Computed values

When MoZr$_3$Se$_6$Te$_2$ (P3m1) (P = 4.5 GPa) is calculated with rev-vdW-DF2, the cell volume per atom is 22.6 Å^3/atom.

We ran DFT (PBEsol) on Sc3IrO6 (R-3) (+0.5% biaxial strain in the (0001) plane) (remark: doubtful) and found that its m$_e$* is 2.55 m₀.

When Mg$_4$MnSe$_4$Te (I$\bar{4}$) is calculated with HSE06 hybrid DFT, the ΔH$_f$ is -1.26 eV/atom.

When Fe$_3$CoPdMn (P3m1) (P = 10 GPa) is calculated with r2SCAN meta-GGA, the cell volume per atom is 12.0 Å^3/atom.

When Ca$_2$CPNIBr (Pm) is calculated with MACE-MPA-0 (machine-learned potential), the VRH shear modulus G is 9.81 GPa, the polycrystalline Young's modulus (Hill) is 26.25 GPa, the Poisson's ratio (Hill) is 0.338, the v$_L$ (polycrystal) is 3.633 km/s, the transverse sound velocity v$_t$ of the polycrystalline aggregate is 1.799 km/s and the Θ$_D$ (elastic) is 200.6 K.

We ran HSE06 hybrid DFT on TaW$_3$Cu$_2$ (Cmmm) (-3% [010] uniaxial strain) and found that its density of states N(E) averaged over approximately E$_F$ ± 0.2 eV is 0.525 states/eV per atom, its strain-induced change in total energy is 10.07 meV/atom and its uniaxial stress (tension positive) is -7.728 GPa.

We ran rev-vdW-DF2 on Zr3S4SeTe (P3m1) and found that its ΔH$_f$ is -1.51 eV/atom.

When Rh4PtNi (Pm) is calculated with HSE06 hybrid DFT, the density of states N(E) averaged over approximately E$_F$ ± 0.4 eV is 0.471 states/eV per atom, the spin polarisation of the electronic states near the Fermi level is -44.68 % and the maximum spin magnetic moment on a single atom is 1.500 Bohr magnetons.

We ran DFT (PBEsol) on CaZn$_7$O$_{12}$ (Im$\bar{3}$) (+3% equibiaxial strain in (001)) and found that its theoretical band gap E$_g$ is 0.00 eV.

We ran MACE-MPA-0 (machine-learned potential) on LiBi2NbO6 (R3) and found that its cell volume per atom is 14.2 Å^3/atom.

We ran DFT (PBEsol) on BaBi$_2$Ga$_2$O$_7$ (R32) and found that its cell volume per atom is 18.3 Å^3/atom.

We ran DFT (PBEsol) on BaLuCuFeO5 (P4mm) (+1.5% uniaxial strain along [110]) (remark: not the ground state) and found that its magnetization M is 0.48 μB/atom.

We ran r2SCAN meta-GGA on MnCoGe (P6$_3$/mmc) (-0.75% [11$\bar{2}$0] uniaxial strain) and found that its density of states N(E) averaged over approximately E$_F$ ± 0.2 eV is 0.389 states/eV per atom, its spin polarisation of the electronic states near the Fermi level is -1.89 % and its maximum spin magnetic moment on a single atom is 3.658 Bohr magnetons. Experimentally, MnCoGe (hexagonal Ni2In-type, P63/mmc) has an ordered moment of 2.4 μB (for Mn, NMR).

When Ti4CrN4 (I4/m) (+3.6% biaxial strain in the (001) plane) is calculated with HISS, the theoretical band gap E$_g$ is 0.00 eV.

We ran PET-OMat-S (machine-learned potential) on Ca$_2$Hg$_3$Cu$_2$ (C2/m) and found that its cell volume per atom is 22.1 Å^3/atom.

We ran HISS on C$_{18}$H$_{10}$S$_4$ (P$\bar{1}$) and found that its m$_e$* is 0.77 m₀.